formula	space group	case	method	atomic volume [Å³/atom]	observed
ordered NaBiS₁.₅Se₀.₅	Imm2, no. 44	uniaxial strain ε = +0.8% along [001]	DFT-PBE	25	-
ordered In₀.₂₅Ga₀.₇₅Se	Cm, no. 8	-	r2SCAN+D3(BJ)	26	-
TiCrAlC (titanium chromium aluminum carbide)	P-3m1, no. 164	+1% equibiaxial strain in (0001)	WC	12	-
CsCl-type ZrRu	-	-	CHGNet 0.3.0 (machine-learned potential)	18	volume = 17.21 Å³/atom (diffraction)